PBE gives a neutral Pd vacancy in LaPdGa6 (space group P4/mmm) (32-atom cell) an average outward relaxation of the first-neighbor shell around the defect of -0.142 Å and a maximum displacement of a host atom from its unrelaxed position of 0.142 Å.
PET-OMat-S (machine-learned potential) gives 2H-niobium(IV) selenide (space group P6₃/mmc) (remark: doubtful: it includes the strain energy of another functional's geometry) a formation enthalpy of -0.83 eV per atom.
PBE gives the (100) surface of LaLuO3 (space group Pnma) (9.0 Å film) an average nearest-neighbor distance of 2.194 Å, a height difference between the highest and lowest nuclei in the film of 7.666 Å and a minimum interatomic distance of 2.073 Å.
LDA predicts that the (100) surface of Zr2SiGe (space group Pmn21) (11.5 Å film) has a density of states N(E) averaged over approximately EF ± 0.2 eV of 0.452 states/eV per atom.
When Ni3Fe (Pm-3m) is measured, the ordered moment is 2.75 μB (for Fe, neutron diffraction). BLYP gives L12 Ni3Fe (space group Pm-3m) a density of states N(E) averaged over approximately EF ± 0.2 eV of 0.742 states/eV per atom, a mean Fermi velocity ⟨vF⟩ of 3.294 10⁵ m/s, a spin polarisation in the vicinity of the Fermi level of -60.90 % and a highest spin moment of any atom of 2.827 Bohr magnetons.
PBE gives neutral interstitial H in TaHfCN (space group R3m) (28-atom simulation cell, with respect to the elemental phases) (remark: doubtful: it includes the strain energy of another functional's geometry) a formation enthalpy of 1.89 eV.
PET-OMat-S (machine-learned potential) predicts that Zr₄AsP₇ (space group Pm) has a formation enthalpy of -0.95 eV per atom.
MACE-MPA-0 (machine-learned potential) predicts that Ge₄SnSiN₈ (space group Pm) has a volume of 13.0 Å³/atom.
In the lab, Al2O3 (R-3c) shows a volume of 8.49 Å³/atom (diffraction). PET-OMat-S+D3(BJ) (machine-learned potential) predicts that corundum (aluminium oxide) has a volume of 8.6 Å³/atom.
PBEsol+D3 gives a (010)-oriented surface of Cd₃MgS₄ (space group P2₁/m) (film thickness 3.8 Å) (remark: doubtful: it includes the strain energy of another functional's geometry) a specific surface energy of 0.87 J m⁻².
PBEsol gives an Au-for-Pt substitution (next to 9 Pt and 3 Ru) in Pt₃Ru₅ (space group P-6m2) (x_Au = 8.33%) a density of states N(E) averaged over approximately EF ± 0.4 eV of 0.991 states/eV per atom.
PBE+D3(BJ) gives a neutral Au-on-Ag antisite in AgAuO (space group Cmme) (24-atom cell, from the pure elements) (remark: doubtful: it includes the strain energy of another functional's geometry) a formation enthalpy of 0.43 eV.
rVV10 predicts that a nanosheet of AgBP₂S₆ (space group C2) (2 layers thick) has an E_vac − E_VBM of 5.82 eV.
r2SCAN+D3(BJ) gives substitutional Ga (site 2 of 2) in 4H-germanium (space group P6₃/mmc) (doped with 12.5% gallium and biaxially strained by -3% in the (0001) plane) a computed highest occupied to lowest unoccupied eigenvalue gap of 0.000 eV.
rev-vdW-DF2 gives a (11-20)-oriented surface of hafnium(III) nitride (space group P6₃mc) (film thickness 5.2 Å) a density of states N(E) averaged over approximately EF ± 0.2 eV of 0.473 states/eV per atom.
rigid-ion Morse (force field) gives Ba2SrTi3O9 (space group P-3m1) a volume of 12.6 Å³/atom.
PBE gives a nanosheet of PtTaS₄ (remark: doubtful: the cell and its end members may not have kept one structure) a mixing energy relative to isostructural TaS₂ and PtS₂ sheets of 122.4 meV atom⁻¹.
PBEsol predicts that NbHfC₂ (space group P4/mmm) has a unit-cell parameter a of 3.201 Å and a unit-cell edge length c of 4.516 Å.
As measured, bulk MoO3 (Pnma) has a band gap of 2.9 eV. HSE06@PBE predicts that a nanosheet of molybdic oxide-II (1 ML) has a computed band gap of 3.24 eV.
As measured, bulk InSb (ZnS type, F-43m) has a band gap of 0.17 eV (298 K). rev-vdW-DF2 gives the (110) surface of zinc-blende InSb (space group F-43m) (4.6 Å film) a computed minimum direct energy gap of 1.298 eV.
PBEsol gives a (10-10)-oriented surface of TiHfC₂ (space group R-3m) (film thickness 5.5 Å) (remark: doubtful: it includes the strain energy of another functional's geometry) a specific surface energy of 4.09 J m⁻².
PBE0 predicts that a neutral P interstitial in AlPS₂Se₂ (space group P-4) (24-site supercell) (remark: doubtful) has a total spin magnetic moment of the cell of 0.000 Bohr magnetons and a highest spin moment of any atom of 0.000 Bohr magnetons.
PBEsol predicts that Zn₅MgS₄Te₂ (space group P3m1) has a unit-cell parameter a of 3.970 Å and a unit-cell edge length c of 19.86 Å.
PBEsol gives a neutral Ga interstitial in theta-Ga₂Cu (space group P4/mmm) (24-site supercell) a density of states N(E) averaged over approximately EF ± 0.4 eV of 0.263 states/eV per atom.
HSE06@PBE gives a sheet of InGaSe2 (space group P63mc) (1 layer) a computed band gap of 2.39 eV.
When CdO (Fm-3m) is measured, the Debye temperature is 255 K (NaCl type, 298 K, diffraction, X-ray Debye-Waller factors). SevenNet-l3i5 (machine-learned potential) gives rock-salt cadmium monoxide a longitudinal wave speed cL in a polycrystal of 4.859 km/s, a polycrystalline shear wave velocity of 2.328 km/s and a Debye temperature from elastic wave velocities of 325.7 K.
HSE06@PBE gives a Ge-for-Si substitution (site 2 of 2) in ZrHfSi₂O₈ (space group I-4m2) (1-in-8 replacement) a computed largest spacing between adjacent energy levels near the Fermi level of 6.896 eV and a computed highest occupied to lowest unoccupied eigenvalue gap of 6.896 eV.
PBE gives NiMnCs₂I₆ (space group P-3m1) a highest spin moment of any atom of 4.302 Bohr magnetons.
SevenNet-0+D3(BJ) (machine-learned potential) gives a neutral missing O atom (site 1 of 5) in NbTaK₂O₆ (space group Pm) (30-atom simulation cell, with respect to the elemental phases) a formation enthalpy of 5.41 eV.
MACE-MPA-0 (machine-learned potential) gives AgIrLa₂Sb₂ (space group R3m) a bulk modulus of 66 GPa.
r2SCAN+rVV10 predicts that a nanosheet of ZrHf₃Se₈ (space group P2/m) (2 layers thick) has a computed minimum direct energy gap of 0.666 eV.
In the lab, bulk SnSe (Pnma) shows a band gap of 0.91 eV (300 K, optical absorption edge). r2SCAN predicts that the (001) surface of rock-salt SnSe (space group Fm-3m) (12.0 Å film) has a computed band gap of 0.71 eV.